{"compound": "(11-20)-oriented Hg₂Th surface", "space_group": "P6₃/mmc, #194", "system": "t_film = 9.7 Å", "method": "PBEsol", "E_vac − EF [eV]": 4.17}
{"compound": "(1 0 0)-oriented NiPt₂Ti₃Ge₃ surface", "space_group": "I-4m2, #119", "system": "t_film = 6.2 Å", "method": "PBE", "E_vac − EF [eV]": 4.34}
{"compound": "NiSi", "system": "film, in (100) orientation,, thickness of about 8 Å, with substitution of the outermost Si by Al", "method": "PBEsol", "E_vac − EF [eV]": 4.20}
{"compound": "(1 0 0)-oriented ordered PdGe₀.₅Si₀.₅ surface", "space_group": "Pmma, #51", "system": "t_film = 4.9 Å", "method": "PBEsol", "E_vac − EF [eV]": 4.77}
{"compound": "BiSnSbTe₄", "system": "neutral antisite Sn on the Bi sublattice in a sheet, periodic cell with 28 atoms", "method": "PBE", "remark": "doubtful", "E_vac − EF [eV]": 5.03}
{"compound": "GaSe", "space_group": "P63/mmc", "system": "(10-10) surface, 13.0 Å film", "method": "revPBE+D3(BJ)", "E_vac − EF [eV]": 4.72, "experiment": "GaSe (P-6m2): work function = 5.2 eV (ultraviolet photoemission in ultrahigh vacuum)"}
{"compound": "(0001)-oriented Fe₆LiGe₄ surface", "space_group": "R-3m, #166", "system": "t_film = 12.7 Å", "method": "PBEsol", "remark": "not the ground state", "E_vac − EF [eV]": 4.89}
{"compound": "HfSnS2Se2", "space_group": "Pm", "system": "sheet, 2 layers", "method": "LDA", "remark": "doubtful", "E_vac − EF [eV]": 6.03}
{"compound": "(10-10)-oriented PtSeTe surface", "space_group": "P-3m1, #164", "system": "t_film = 13.6 Å", "method": "PBE", "E_vac − EF [eV]": 4.95}
{"compound": "WNbTeS₃", "system": "2D form", "method": "PBE", "remark": "doubtful", "E_vac − EF [eV]": 5.69}
{"compound": "(0 1 0)-oriented NiP surface", "space_group": "Pbca, #61", "system": "t_film = 10.3 Å", "method": "PBEsol", "E_vac − EF [eV]": 5.13}
{"compound": "(0 1 0)-oriented VTiSi₄ surface", "space_group": "Amm2, #38", "system": "t_film = 6.9 Å", "method": "PBEsol", "E_vac − EF [eV]": 4.58}
{"compound": "Sb", "system": "(11-20) film, about 9 Å thick, with As for the outermost Sb", "method": "PW91", "E_vac − EF [eV]": 4.54}
{"compound": "WMo2Si6", "space_group": "C222", "system": "(001) surface, 6.6 Å film", "method": "PBEsol", "E_vac − EF [eV]": 4.35}
{"compound": "(10-10)-oriented AuK₅Sb₂ surface", "space_group": "R-3m, #166", "system": "t_film = 6.9 Å", "method": "PBE", "E_vac − EF [eV]": 2.47}
{"compound": "(0001)-oriented 4H-Ge surface", "space_group": "P6₃/mmc, #194", "system": "hydrogen-terminated film, 20.0 Å thick", "method": "LDA", "E_vac − EF [eV]": 4.24}
{"compound": "Hf2Zr3S10", "system": "As substituting for S (site 1 of 5) in a sheet, 5% As", "method": "r2SCAN", "E_vac − EF [eV]": 6.32}
{"compound": "(11-20)-oriented CuNi surface", "space_group": "P-6m2, #187", "system": "t_film = 6.2 Å", "method": "PBE", "E_vac − EF [eV]": 4.46}
{"compound": "MoN", "space_group": "P63/mmc", "system": "(10-10) surface, 7.4 Å film", "method": "r2SCAN", "E_vac − EF [eV]": 4.76, "experiment": "MoN (phase not stated): work function = 5.33 eV (capacitor top electrode material)"}
{"compound": "WNbS₂Se₂", "system": "2D form, at an in-plane biaxial strain of +1.6%", "method": "PBEsol", "remark": "doubtful", "E_vac − EF [eV]": 5.53}
{"compound": "NiHI", "space_group": "P63/mmc", "system": "(11-20) surface, 6.6 Å film", "method": "vdW-DF", "E_vac − EF [eV]": 5.04}
{"compound": "CoPd", "space_group": "R-3m", "system": "(10-10) surface, 6.1 Å film", "method": "PBEsol", "E_vac − EF [eV]": 4.95}
{"compound": "(1 1 0)-oriented VScGe₄ surface", "space_group": "F222, #22", "system": "t_film = 6.5 Å", "method": "PBEsol", "E_vac − EF [eV]": 4.18}
{"compound": "(0 0 1)-oriented V₂Ta₃C₅ surface", "space_group": "Immm, #71", "system": "t_film = 15.3 Å", "method": "PBE", "E_vac − EF [eV]": 4.19}